Simulation summary

compound  symmetry  case  method  result  experiment
disulfur dichloride  Fdd2, #43  -  r2SCAN+D4  crystal density 1.88 g/cm³; decomposition energy (negative if stable) 22 meV atom⁻¹  -
beta-Fe2O5P  -  -  HSE06  cell volume per atom 11.2 Å3/atom  volume = 11.08 Å³/atom (293 K, diffraction)
hübnerite (manganese tungstate)  -  -  r2SCAN+U  largest atom-resolved magnetic moment 4.18 μ_B; saturation magnetization 0.00 T; min(E_non-FM) − E_FM -4 meV per magnetic atom  ordered moment = 4.5 μB (wolframite, monoclinic P2/c, for Mn, 9 K, neutron diffraction)
Ni3Sc2GeSi4  Ibam, #72  -  r2SCAN  total magnetic moment per atom 0.00 μB per atom  -
NiCs2O2  I4/mmm, #139  -  r2SCAN  G-modulus 10 GPa; tensile modulus 27 GPa  -
WReCo2B2  Pmn21  -  r2SCAN  G-modulus 197.9 GPa; tensile modulus 503 GPa  -
NaScGe2O6  C2/c  -  r2SCAN  crystal density 4.13 g/cm³; cohesive energy per atom 5.42 eV per atom  -
BiLuO3  R3c, #161  -  HSE06  theoretical minimum direct energy gap 4.38 eV  -
CdTl3SbO5  P-1, #2  -  r2SCAN+rVV10  E_form -1.18 eV per atom  -
lead cobalt tungstate  C2/m, #12  -  r2SCAN+U  theoretical minimum direct energy gap 2.73 eV  -
TaHf2LuO8  P1, #1  -  GW (G0W0@r2SCAN)  theoretical E_gap 6.20 eV  -
Sr(OH)F·2H2O  Cmc21  -  r2SCAN+rVV10  total magnetic moment per atom 0.00 μB per atom  -
Cu3MnO5  P2/m  -  r2SCAN  theoretical E_gap 0.00 eV  -
mercurous chloride  Cmcm, #63  -  r2SCAN+rVV10  crystal density 7.43 g/cm³; decomposition energy (negative if stable) -88 meV atom⁻¹; cohesive energy per atom 1.77 eV per atom  Hg2Cl2 (I4/mmm): cohesive energy = 631.21 kJ/mol, or 1.6355 eV per atom (enthalpy of atomisation at 298 K); Hg2Cl2 (calomel, tetragonal, I4/mmm): density = 7.15 g/cm³
Hg7F13  P4/mmm, #123  -  r2SCAN  crystal density 9.46 g/cm³; decomposition energy (negative if stable) 122 meV atom⁻¹; cohesive energy per atom 2.20 eV per atom; Fermi-level density of states 0.11 per eV per atom  -
Mo3VO6  R3, #146  -  r2SCAN+U+rVV10  theoretical E_gap 1.35 eV  -
VFeMnO6  P-421m, #113  -  r2SCAN+U  total magnetic moment per atom 0.00 μB per atom  -
MoBr2F  Immm  -  r2SCAN+rVV10  total magnetic moment per atom 0.75 μB per atom  -
trinickel phosphide  I-4, #82  -  PBE  crystal density 7.82 g/cm³; decomposition energy (negative if stable) -24 meV atom⁻¹; cohesive energy per atom 4.89 eV per atom; Fermi-level density of states 0.58 per eV per atom  density = 7.9 g/cm³ (pycnometry)
HgAcCsTe3  Cmcm, #63  -  r2SCAN  energy liberated on incorporation of O2 6.50 eV per molecule; relative mass taken up as O2 in the first step 1.7 %  -
PtLaSb  P63mc, #186  species: H2  r2SCAN  energy liberated on incorporation of H2 0.51 eV per molecule; relative mass taken up as H2 in the first step 0.22 %  -
Eu2PI  R-3m  -  r2SCAN  E_form -1.66 eV per atom  -
Co3Be5O8  C2, #5  -  r2SCAN+U  cell volume per atom 8.5 Å3/atom  -
AuPtSc  I4mm, #107  -  r2SCAN  E_form -0.98 eV per atom  -
Mg5Ni4O9H3F3  P3m1, #156  -  r2SCAN+U  largest atom-resolved magnetic moment 1.68 μ_B; saturation magnetization 0.00 T  -
Sn2ThS4  I-42d, #122  -  r2SCAN+rVV10  cell volume per atom 23.1 Å3/atom  -
silver copper sulfide  Cmcm, #63  -  r2SCAN+rVV10  theoretical E_gap 0.47 eV  AgCuS (room-temperature orthorhombic (beta), Cmc21): band gap = 0.9 eV (optical diffuse reflectance)
Ag2Cs3O4  Cmcm, #63  -  r2SCAN+rVV10  total magnetic moment per atom 0.00 μB per atom  -
lithium zinc thiophosphate  I-4, #82  -  HSE06  theoretical minimum direct energy gap 4.29 eV  -
SnSr2  Fm-3m, #225  -  r2SCAN+rVV10  E_form -0.74 eV per atom  -
spinel Co2LiO4  -  -  r2SCAN  total magnetic moment per atom 0.14 μB per atom  -
B3P3N8  Pm  -  r2SCAN  E_form -0.67 eV per atom  -